Simulation summary

- TiVC2 (titanium vanadium carbide) in R-3m, rhombohedral: r2SCAN meta-GGA (remark: doubtful: it includes the strain energy of another functional's geometry) formation enthalpy -0.81 eV/atom
- Pd-Au compound PdAu3 in I4/mmm, tetragonal: DFT (PBEsol) formation enthalpy -0.08 eV/atom; vs experiment: PdAu3 (alloy, Fm-3m): formation enthalpy -32 kJ/mol (298 K, direct reaction calorimetry)
- Zn4SSeTe2 in Pmm2, orthorhombic: MACE-MPA-0 (machine-learned potential) formation enthalpy -0.59 eV/atom
- HfPt2Se2S3Te in Cm: PET-OMAD-S (machine-learned potential) (remark: doubtful: it includes the strain energy of another functional's geometry) formation enthalpy -0.67 eV/atom